formula & space group & case & theory & remark & result & experimental value \\
\hline
hexagonal K$_{2}$SeS & P6$_{3}$mc & - & PET-OMAD-S (machine-learned potential) & - & ΔH$_{f}$ -0.9 eV atom⁻¹ & - \\
SnS & Pnma & - & MS0 & - & mean atomic volume 25 Å³ per atom & volume = 24.54 Å³/atom (diffraction) \\
cubic Ti$_{6}$AlGaC$_{2}$ & Fm-3m & - & LDA & - & longitudinal wave velocity of the polycrystalline aggregate 8.084 km s⁻¹; v$_{t}$ (polycrystal) 4.726 km s⁻¹; Debye temperature from elastic constants 651.5 K & - \\
tetragonal Cs$_{2}$MgI$_{2}$Cl$_{2}$ & I4/mmm & - & PBEsol & - & mean atomic volume 36 Å³ per atom & - \\
hexagonal Rh$_{2}$Ge & P-62m & - & HSE06 & - & electronic DOS in a window of about ±0.2 eV centered on the Fermi energy 0.554 states/eV per atom & - \\
monoclinic InGaY$_{4}$As$_{6}$ & Cm & - & PBEsol & - & ΔH$_{f}$ -0.8 eV atom⁻¹ & - \\
infinite-layer LaNiO$_{2}$ & - & - & LDA & - & lowest optical phonon frequency at Γ (imaginary shown as negative) 111.2 cm^-1 & - \\
trigonal Cd$_{2}$Hg$_{2}$SSe$_{3}$ & P3m1 & - & r2SCAN & - & mean atomic volume 28 Å³ per atom & - \\
tetragonal YScIn$_{2}$N$_{4}$ & I4/mmm & at 8 GPa & PET-OMat-S+D3(BJ) (machine-learned potential) & without LO-TO splitting & highest optical phonon frequency at Γ 534 cm^-1 & - \\
tetragonal BaPdZn$_{2}$Si & I4mm & - & HSE06 & - & mean atomic volume 21 Å³ per atom & - \\
rhombohedral BeCd$_{3}$Te$_{4}$ & R3m & - & r2SCAN0 & - & calculated bandgap energy 2.8 eV & - \\
rhombohedral BaMgTe$_{2}$ & R-3m & - & MGGAC & - & reciprocal of the direction-averaged inverse hole effective mass 0.409 m_e & - \\
MgCdZn2S3Se & Cm & - & HSE06 & - & ΔH$_{f}$ -1.0 eV atom⁻¹ & - \\
zinc blende GaN & F-43m & - & DD-r2SCANH & - & calculated bandgap energy 3.5 eV & band gap = 3.23 eV (cubic, 300 K) \\
tetragonal AgYS$_{2}$ & I4$_{1}$/amd & - & r2SCAN & - & ρ$_{calc}$ 4.930 g/cc; mean NN distance 2.728 angstrom; a-axis lattice constant 5.436 angstrom; lattice parameter c 11.89 angstrom; ⟨d$_{NN}$⟩ (Ag site, 6-fold coordination) 2.889 angstrom & - \\
tetragonal CoNi$_{2}$ & I4/mmm & - & EAM (force field) & without LO-TO splitting & highest optical phonon frequency at Γ 264 cm^-1 & - \\